PBE gives the (100) surface of TiO2(B) in C2/m (17.6 Å film) an electron affinity of 4.71 eV. As measured, TiO2 (rutile, P42/mnm) has an electron affinity of 4 eV (single crystal, derived from Au barrier height, assuming effective mass 9 m0, Au Schottky barrier).
PBEsol gives the (11-20) surface of trigonal CdHgSeTe in P3m1 (t_film = 4.4 Å) an electron affinity of 3.25 eV.
HSE06@PBE predicts that the (110) surface of HfZrO4 in I41/a (5.4 Å film) has an electron affinity of 1.90 eV.
HSE06@PBE predicts that the (11-20) surface of MgCdS2 in P3m1 (6.1 Å film) has an electron affinity of 3.34 eV.
PBE gives the (11-20) surface of rhombohedral BaHgO2 in R-3m (t_film = 8.4 Å) an electron affinity of 2.11 eV.
r2SCAN predicts that the (010) surface of orthorhombic CdZnSSe in Pmc2_1 (t_film = 21.1 Å) has an electron affinity of 4.15 eV.
PBE predicts that a (110) film of AlAs (about 12 Å thick, with Sb for the outermost As) has an electron affinity of 4.22 eV.
HSE06@PBE gives a 2D sheet of monoclinic ordered MoS1.5Se0.5 in Cm (1 ML) (remark: doubtful) an electron affinity of 3.85 eV.
HSE06@PBE gives the (0001) surface of alpha-quartz GeO2 (t_film = 9.6 Å) an electron affinity of 4.53 eV.
PBE+D3(BJ) gives the (10-10) surface of wurtzite CdSe in P63mc (7.5 Å film) an electron affinity of 4.27 eV. Experiment gives CdSe (P63mc) an electron affinity of 4.87 eV (photoemission ionisation energy minus band gap).
PBE gives the (111) surface of Si (d_slab = 9.5 Å, hydrogen termination) an electron affinity of 3.70 eV.
PBE predicts that the (11-20) surface of trigonal CaCuAlSb2 in P3m1 (t_film = 6.6 Å) has an electron affinity of 3.80 eV.
rev-vdW-DF2 predicts that a sheet of SnGeSe2 in P21/m (1 layer) has an electron affinity of 4.12 eV.
HSE06@PBE predicts that a 2D sheet of monoclinic HfSn2S5Se in Cm (1 ML) (remark: doubtful) has an electron affinity of 5.31 eV.
HSE06@PBE gives a sheet of Sn2TeSe an electron affinity of 3.23 eV.
PBEsol gives the (10-10) surface of wurtzite CdS (t_film = 14.3 Å) an electron affinity of 4.62 eV. Measurements on CdS (P63mc) find an electron affinity of 4.5 eV (approximate value).